First-principles data

hybrid DFT (HSE06) run on PtSrH2 (R-3m, No. 166) finished: volume = 17.0 Å³ per atom
hybrid DFT (HSE06) run on Pb3SnIn4 (C222, No. 21) finished: volume = 28.6 Å³ per atom
DFT (PBEsol) run on Mn3Pt2 (P4/mmm), +1% uniaxial strain along [100] (remark: not the ground state; doubtful) finished: volume = 13.7 Å³ per atom
DFT (PBEsol) run on BiKSe2 (R3m, No. 160) finished: volume = 30.0 Å³ per atom; vs measured: BiKSe2 (R-3m): volume = 30.22 Å³/atom (298 K, diffraction)
DFT (PBEsol) run on GaAl3N4 (Amm2), +2% uniaxial strain along [100] finished: volume = 10.8 Å³ per atom
DFT (r2SCAN) run on B2 GaCo finished: volume = 11.5 Å³ per atom; vs measured: volume = 11.98 Å³/atom (diffraction)
r²SCAN+D3(BJ)-ATM run on CuAu-ordered InCuS2 (P-4m2, No. 115) finished: volume = 21.0 Å³ per atom; vs measured: InCuS2 (I-42d): volume = 21.04 Å³/atom (diffraction)
DFT-LDA run on CuAu-ordered InCuTe2 (P-4m2, No. 115) finished: volume = 28.4 Å³ per atom; vs measured: InCuTe2 (I-42d): volume = 29.33 Å³/atom (diffraction)
hybrid DFT (HSE06) run on Bi2Lu3SbO6 (C2/m, No. 12) finished: volume = 17.4 Å³ per atom
DFT-LDA run on Ba2YO4 (I4/mmm) finished: volume = 17.4 Å³ per atom
r²SCAN+D3(BJ) run on GaInBa6O10 (I-42m, No. 121) finished: volume = 17.5 Å³ per atom
DFT (PBEsol) run on ScInO3 (Pmn21) finished: volume = 11.0 Å³ per atom